Simulation summary

InGaN2 in Pna21 / DFT (r2SCAN) / shear modulus 80 GPa / Young's modulus 208 GPa
Pt5Ga3 in Cmmm / DFT (r2SCAN) / volume 15 Å³ per atom [measured: volume = 14.74 Å³/atom (diffraction)]
Mg3Rh3Sn in No. 160 / DFT (r2SCAN) / density 6.90 g/cm³ / energy above competing phases 123 meV/atom / cohesive energy 3.98 eV/atom / states at Fermi level 0.46 per eV per atom
GaS in No. 166 / G₀W₀@r²SCAN / calculated excess of the least direct gap over the band gap by G0W0, before the exciton 0.08 eV
Sc2Te3 in No. 166 / hybrid DFT (HSE06) / calculated band gap 1.2 eV
SiS2 in No. 14 / HSE06+D3 / volume 22 Å³ per atom [measured: SiS2 (I-42d): volume = 21.34 Å³/atom (diffraction)]
ScVB4 in No. 191, (10-13) surface / DFT (r2SCAN) / surface energy 3.1 J/m²
MgZnSnO4 in No. 74 / r²SCANh / energy of formation -2.1 eV per atom
Mn4RuAl5 in No. 83, (100) surface / DFT (r2SCAN) / surface energy 1.8 J/m²
BiTiNbO6 in No. 1 / DFT (r2SCAN) / volume 13 Å³ per atom
TlV3O9 in C2/c, (100) surface / DFT (r2SCAN) / ionization potential 7.5 eV
Na3Ag3W2O6F6 in R-3 / DFT (r2SCAN) / electronic permittivity by r2SCAN 3.32
BaMg2Sb2 in P-3m1 / Boltzmann equation in r²SCAN+rVV10 / share of the lattice thermal conductivity that is tunnelling between modes at 300 K by the Boltzmann equation in r2SCAN 0.69 % / ratio of the best direction's lattice thermal conductivity to the worst's at 300 K by the Boltzmann equation in r2SCAN 1.10 / lattice thermal conductivity in its worst direction at 300 K by the Boltzmann equation in r2SCAN 6.99 W/(m K) / mean width of the phonons, as a share of their frequency, at 300 K by the Boltzmann equation in r2SCAN 0.79 % / mean lattice thermal conductivity at 300 K by the Boltzmann equation in r2SCAN 7.44 W/(m K)
HgBeSe2 in No. 122 / r²SCANh (remark: without LO-TO splitting) / top optical phonon 488 cm⁻¹
NiAu2GeO4 in No. 13, temperature: 300 / Boltzmann equation in r²SCAN+U (remark: without scattering by spins) / mean lattice thermal conductivity in r2SCAN+U at 300 K 15.19 W/(m K) / lattice thermal conductivity in its worst direction at 300 K by the Boltzmann equation in r2SCAN+U 11.84 W/(m K) / ratio of the best direction's lattice thermal conductivity to the worst's at 300 K by the Boltzmann equation in r2SCAN+U 1.72
Ag2CdSnSeS3 in Pc, (10-1) surface / r²SCAN+rVV10 / surface energy 0.5 J/m²